Calculated properties

cubic Co₃O₄ was studied in B3LYP, where its length of lattice vector a equals 8.135 Å. When it is measured, a = 8.11 Å (spinel). Within r²SCAN0, CCs₂O₃ in P2₁/c, No. 14 is found to have a theoretical direct gap E_g^dir of 6.13 eV. Within PBEsol, Heusler Co2TiAl in Fm-3m is found to have a length of lattice vector a of 5.762 Å. Measurements on it find a = 5.848 Å (L2_1). SSeZr in P3m1, No. 156 was studied in revPBE (remark: it relaxed far from the starting structure), where its volume per atom equals 35.9 Å^3/atom. Within HSE06, Pb3O4 in P42/mbc (on the r2SCAN structure) is found to have a theoretical direct gap E_g^dir of 2.16 eV. Within r²SCAN+D4, Cl₃In in C2/m, No. 12 is found to have a length of lattice vector a of 6.442 Å, a b-axis lattice constant of 11.142 Å, a c lattice constant of 6.351 Å and a crystallographic angle β of 109.32 degrees. In experiments on Cl3In (C2/m), a = 6.415, b = 11.09, c = 6.292 Å (229.99 K, X-ray diffraction, on the paper's own axes). filled skutterudite CeOs₄P₁₂ was studied in B3LYP (remark: in its own antiferromagnetic order), where its net spin moment equals 0.00 μ_B/atom. Mn₂O₄Si in Pnma, No. 62 was studied in optB86b-vdW, where its m_spin(Mn) equals 4.12 μ_B. When it is measured, the ordered moment is 2.56 μB (tephroite, single crystal, for Mn, 20 K, M1 site, antiferromagnetic component, in applied magnetic field, polarized neutron diffraction). Within PBE0, Co₂GeMn in Fm-3m, No. 225 is found to have a length of lattice vector a of 5.863 Å. When it is measured, a = 5.743 Å (L2_1 Heusler, bulk). Mg4Nb2O9 in P-3c1 was studied in PBE0 (remark: of the electrons alone, at long wavelengths), where its refr. index equals 1.90 and its linear birefringence equals 0.0218. Ba₄NaO₁₂Sb₃ in Im-3m, No. 229 was studied in r²SCAN+D4, where its heat of formation equals -2.42 eV atom⁻¹. Within PBEsol, cubic F₂Sr in Fm-3m, No. 225 is found to have a static k value of 7.3. As measured, it has a static permittivity of 6.19 (fluorite, 80 K).